{"compound": "Li₂CaSiO₄", "space_group": "I4̄2m", "system": "neutral point defect V_{Ca}, supercell of 32 atoms", "method": "HSE06 hybrid DFT", "calculated widest gap in the density of states around EF [eV]": 6.127, "calculated HOMO-LUMO gap [eV]": 0.769, "cell spin magnetic moment [μB]": 2, "largest local magnetic moment (spin contribution) [μB]": 0.372}
{"compound": "α-SnSe", "space_group": "Pnma", "system": "sheet, 3 layers", "method": "HSE06@PBE", "calculated direct band gap [eV]": 1.381, "measured": "bulk SnSe (orthorhombic (GeS-type, Pnma)): smallest direct gap 1.07 eV (single crystal, 20 K, photoreflectance)"}
{"compound": "AuCuSn₂", "space_group": "P3̄m1", "method": "DFT (PBE)", "electronic DOS in a window of about ±0.2 eV centered on the Fermi energy [states/eV per atom]": 0.340, "mean Fermi speed [10⁵ m/s]": 11.04, "VRH shear modulus G [GPa]": 26.43, "E_Hill [GPa]": 71.08, "elastic tensor component C11 [GPa]": 101.8, "elastic tensor component C12 [GPa]": 67.77}
{"compound": "MnP-type ZrTe", "space_group": "Pnma", "system": "(100) surface, 11.1 Å film", "method": "optB88-vdW", "remark": "doubtful: it includes the strain energy of another functional's geometry", "specific surface energy [J/m^2]": 1.43}